Calculated properties

## anti-ThCr2Si2-type Er2BiO2
hybrid DFT (HSE06) results
magnetic moment per atom: 1.19 μB/atom

## monoclinic Sc2In3GaN6 in C2/m
PET-OMAD-S (machine-learned potential) results
bulk elastic modulus: 182 GPa

## Zn2Mn2S3Te in Pm
DFT (LDA) results
electronic DOS in a window of about ±0.2 eV centered on the Fermi energy: 0.307 states/eV per atom
spin polarization ratio near the Fermi energy: 0.34 %
maximum spin magnetic moment on a single atom: 3.359 Bohr magnetons

## BaCuGe3 in I4mm
rev-vdW-DF2 results
remark: without LO-TO splitting
top zone-centre optical mode: 185 1/cm

## Ta4P4Te3Se in C2
DFT (r2SCAN) results
average distance from Se to its 4 nearest neighbors: 2.830 Å
average distance from Te to its 4 nearest neighbors: 2.897 Å

## tetragonal ordered Mg0.5Hg0.5Te in P-4m2, +1% equibiaxial strain in (001)
PET-OMat-S+D3(BJ) (machine-learned potential) results
E(ε) − E(0): 0.659 meV per atom
mean in-plane stress (negative in compression): 0.319 GPa

## rhombohedral Ga3AlB3N7 in R3m, under 12 GPa pressure
DFT-PBEsol results
lowest zone-center optical phonon frequency (negative if imaginary): 80.08 1/cm
orientation-averaged phonon thermal conductivity at 300 K: 26.60 W/(m K)
κL (⊥ c, 300 K): 26.28 W/(m K)
lattice thermal conductivity in the c direction at 300 K: 27.23 W/(m K)
average lattice thermal conductivity of the isotopically pure crystal at 300 K: 27.27 W/(m K)

## cinnabar (HgS) in P3221, +0.8% equibiaxial strain in (11-20)
PBEsol+D3 results
remark: without LO-TO splitting
top zone-centre optical mode: 314 1/cm
experimental value: unstrained HgS (P3121): highest zone-centre phonon = 342 cm⁻¹ (Raman and infrared spectroscopy)

## monoclinic SnPb3Ge2Si2 in C2
PET-OMAD-S (machine-learned potential) results
polycrystalline shear modulus in the Voigt-Reuss-Hill approximation: 18.94 GPa
polycrystalline Young's modulus (Hill): 49.96 GPa
highest zone-center phonon frequency of the computed cell: 336.0 1/cm
excess enthalpy over a mechanical mixture of I212121 Sn2GeSi and I212121 Pb2GeSi: -0.806 meV per atom
Poisson's ratio (Hill): 0.319
longitudinal wave velocity of the polycrystalline aggregate: 3.276 km s⁻¹

## MnPd2Pb in Fm-3m
AM05 results
remark: without LO-TO splitting
top zone-centre optical mode: 166 1/cm

## trigonal Nb5VCN5 in P3m1
DFT (r2SCAN) results
electronic DOS in a window of about ±0.4 eV centered on the Fermi energy: 0.300 states/eV per atom

## tetragonal ordered CaS0.5Se0.5 in P4/mmm
hybrid DFT (HSE06) results
theoretical direct band gap: 3.201 eV

## trigonal Al3As2Sb in P3m1
r2SCAN+D3(BJ) results
remark: doubtful: it includes the strain energy of another functional's geometry
ΔEf: -0.43 eV atom⁻¹

## cubic K3TlF4 in Pm-3m
DFT (r2SCAN) results
ΔEf: -2.65 eV atom⁻¹

## trigonal Mg4Bi in P-3m1
optB86b-vdW results
remark: doubtful
electronic DOS in a window of about ±0.2 eV centered on the Fermi energy: 0.469 states/eV per atom

## monoclinic Cu2AgAu in P2/m, lattice parameters set to Pd2AgAu values
DFT (r2SCAN) results
lowest zone-center optical phonon frequency (negative if imaginary): 20.71 1/cm

## trigonal HfTi2GeC4 in P3m1
DFT-PBEsol results
lowest zone-center optical phonon frequency (negative if imaginary): 74.39 1/cm

## monoclinic HgPb2I2Cl2 in Cm
DFT-PBEsol results
ΔEf: -0.80 eV atom⁻¹

## tetragonal ordered YSc0.5In0.5N2 in P4mm, -1% equibiaxial strain in (001)
DFT-PBEsol results
volume per atom: 13.0 Å3/atom

## orthorhombic La2Pt4ZnAg3 in C222
DFT-PBEsol results
bulk elastic modulus: 119 GPa

## B2 NiAl, [110] axis strained uniaxially by +1%
mBEEF results
volume per atom: 11.7 Å3/atom
experimental value: unstrained NiAl (Pm-3m): volume = 11.96 Å³/atom (diffraction)

## rhombohedral Ba3La4S9 in R3
AM05 results
theoretical bandgap: 2.32 eV

## tetragonal MgRh2CuB in P4/mmm, lattice parameters set to MgRh2PtB values
SCAN results
theoretical bandgap: 0.00 eV

## tetragonal Ca2MgF6 in I4/mmm
hybrid DFT (HSE06) results
theoretical bandgap: 8.62 eV